Calculated properties

As2AuCoS2 [P21], under biaxial strain of -1.5% in the (010) plane
functional: PET-OMat-S (machine-learned potential)
elastic strain energy: 4.754 meV atom⁻¹
mean in-plane normal stress in the tension-positive convention: -2.997 GPa

half-Heusler lanthanum platinum bismuthide
functional: MACE-MPA-0 (machine-learned potential)
B0: 79 GPa

RbGeBr3 [Pm-3m], on the lattice of RbSnBr3
functional: DFT (PBE)
computed electronic band gap: 1.3 eV
lab value: unstrained RbGeBr3 (perovskite): band gap = 2.74 eV

Mo3TlTe3 [P63/m], -1.6% uniaxial strain along [0001]
functional: DFT (PBEsol)
V/N: 25 Å³ per atom
lab value: unstrained Mo3TlTe3 (P63/m): volume = 25.20 Å³/atom (diffraction)

In3Mg [P4/mmm], input structure: Cmmm, No. 65
functional: DFT (PBE)
E_f: 0.0 eV/atom

BiSbSe3, sheet
functional: DFT (PBEsol)
IP: 5.8 eV

Ge3S2Se [I4/mmm]
functional: DFT-LDA
V/N: 19 Å³ per atom

ordered MoS1.5Se0.5 [P3m1], under uniaxial strain of -3% in the [0001] direction
functional: GLLB-SC
remark: doubtful
average electron effective mass: 0.56 m₀